DFT results

Task: estimate the r²SCAN result for Ba4O3(O2) in No. 107.
Answer: εs 22.9

Q: What does HSE give for K3InBr2Cl2 in No. 65?
A: The calculated direct band gap is 4.01 eV.

Task: estimate the r²SCAN result for tantalum oxyphosphate (TaO(PO4)) in No. 76.
Answer: cell volume per atom 12.8 Å³ per atom
When TaO(PO4) (P21/c) is measured, the volume is 14.08 Å³/atom (diffraction).

Q: What does r²SCAN give for bismuth tantalate (BiTaO4) in No. 13?
A: The calculated energy band gap is 3.13 eV.
Measurements on BiTaO4 (phase not stated) find a band gap of 2.7 eV.

Task: estimate the r2SCAN+D4 result for hafnium nitride bromide (HfNBr) in No. 59.
Answer: cell volume per atom 21.4 Å³ per atom
In the lab, it shows a volume of 21.12 Å³/atom (diffraction).

Q: What does r2SCAN+rVV10 give for tin(IV) pyrophosphate (SnP2O7) in No. 148?
A: The magnetic moment is 0.00 μ_B/atom.

Q: What does r2SCAN+rVV10 give for LiTaO3 in R-3c?
A: The cell volume per atom is 10.5 Å³ per atom.
When LiTaO3 (R3c) is measured, the volume is 10.56 Å³/atom (diffraction).

Task: estimate the HSE06+D3 result for Zr3Po3Cl14 in P2.
Answer: magnetic moment 0.00 μ_B/atom

Task: estimate the r2SCAN+rVV10 result for Ta3O7 in No. 119.
Answer: calculated density 8.03 g/cm3, energy above the lowest-energy combination of other phases 76 meV atom⁻¹, E_coh 7.49 eV atom⁻¹ and total density of states (TDOS) at EF 0.27 per eV per atom

Q: What does r²SCAN give for germania (GeO2) in No. 122?
A: The formation energy from the elements is -1.75 eV atom⁻¹.
Measurements on GeO2 (hexagonal, P3121) find a formation enthalpy of -551 kJ/mol (298 K).

Task: estimate the r²SCAN result for KNaAgPS4 in No. 82 (gap: HSE06, wavelength: 1064, thickness: 500).
Answer: calculated Kane energy at the minimum direct band gap 0.00 eV

Q: What does r²SCAN give for NbMoS3 in P21/m?
A: The calculated density is 5.45 g/cm3, the energy above the lowest-energy combination of other phases is 96 meV atom⁻¹, the E_coh is 5.20 eV atom⁻¹ and the total density of states (TDOS) at EF is 0.39 per eV per atom.

Task: estimate the r2SCAN+rVV10 result for Cu4HfTe4 in P-43m.
Answer: calculated density 7.15 g/cm3 and E_coh 4.00 eV atom⁻¹

Task: estimate the r²SCAN result for Nb2Be in No. 140.
Answer: magnetic moment 0.00 μ_B/atom

Q: What does r2SCAN+rVV10, harmonic give for TcRhSb2 in No. 31 (element: Sb)?
A: The lowest zone-centre optical mode frequency calculated with r2SCAN (negative if imaginary) is 87 1/cm, the largest vibrational wavenumber at the Brillouin-zone centre (r2SCAN, LO shift omitted) is 251 1/cm, the r2SCAN frequency of the softest cell-doubling mode (imaginary shown as negative) is 64 1/cm, the phonon ω_min (r2SCAN, negative if imaginary, else 0) is 0 1/cm, the highest r2SCAN phonon frequency is 271 1/cm and the average phonon frequency ⟨ω⟩ calculated with r2SCAN is 162 1/cm.

Task: estimate the r²SCAN result for rhombohedral LAO in No. 167.
Answer: calculated Kane energy at the minimum direct band gap 0.02 eV